Calculated properties

Compound; Symmetry; System; Method; Remark; Theoretical E_g [eV]; lab value
Ir4SiGe3; Pm; -; PBEsol; -; 0.00; -
trigonal GST; -; -; GLLB-SC; -; 0.48; optical gap = 0.5 eV (hexagonal)
wurtzite AlSb; P63mc; -; HSE06; -; 1.56; AlSb (phase not stated): band gap = 1.6 eV (indirect, approximate absorption edge, optical absorption)
211 MAX phase vanadium aluminum carbide; -; uniaxial strain ε = -1.2% along [11-20]; LAK; -; 0.00; unstrained V2AlC (MAX phase, P63/mmc): band gap = 0 eV (a metal, no gap)
SrMg2N2; P-3m1, no. 164; -1.2% biaxial strain parallel to (0001); PBE0; -; 3.51; -
LiAgCl2; R-3m, no. 166; uniaxial strain ε = -0.8% along [1-100]; PBEsol; -; 2.44; -
HfTiSi2; P21/m; -2.4% uniaxial strain along [001], other dimensions held; PBEsol; -; 0.00; -
ordered Sn0.375Si0.125Ge0.5; Amm2, no. 38; uniaxial strain ε = -0.8% along [001]; PBE+SOC; -; 0.00; -
ordered In0.5Al0.5Sb; R3m, no. 160; with the lattice vectors of GaAlSb2; PBEsol; -; 0.69; -
4H-silicon carbide; -; (10-10) biaxial strain, ε_∥ = +1%, ε_⊥ = 0; PBE0@PBE; -; 3.67; unstrained SiC (4H, P63mc): band gap = 3.23 eV (indirect)
Co3NiSiSn; P3m1, no. 156; with the lattice vectors of Co3NiSiGe; PBEsol; -; 0.00; -
copper silver selenide; Cmcm, no. 63; -; WC; -; 0.00; -
ordered Ga0.5Al0.5Sb; P3m1, no. 156; uniaxial strain ε = +1% along [1-100]; LDA; doubtful: the gap is so narrow that the bands may be crossed or inverted; 0.09; -
Li2TaNbO6; R3, no. 146; [11-20], [0001] shear strain component = +2.25%; HSE06@PBE; -; 5.42; -
vacancy-ordered double perovskite cesium tellurium chloride; -; -; PBE+D3(BJ); -; 2.64; optical gap = 3.15 eV (powder, 300 K, UV-vis absorption)
C40 chromium disilicide; -; -; revPBE; -; 0.37; band gap = 0.35 eV (C40, thermal gap, resistivity and Hall effect)
GeSiO4; Pmn21; +2.4% biaxial strain in the (001) plane; HSE06@PBE; -; 4.40; -
PbSnO2; -; isolated sheet, uniaxial strain ε_yy = +2%, y in-plane and ⊥ shortest lattice vector; HSE06; -; 3.25; -
TaSiC2; P6_3mc, no. 186; at a pressure of 12 GPa; PBEsol; -; 0.00; -
ZrTi3O8; P-4m2; +1.5% uniaxial strain along [001]; PBE; -; 2.14; -
ScGa3O6; R3, no. 146; -; PBEsol0; -; 5.77; -
Y2ScAlO6; P-6m2, no. 187; at a pressure of 3 GPa; r2SCAN; -; 3.73; -
ordered Cd0.625Zn0.375Te; Cm, no. 8; -; PBE; -; 0.65; -
MgPtO2; R-3m, no. 166; with the lattice vectors of MgNiO2; PBE; -; 0.00; -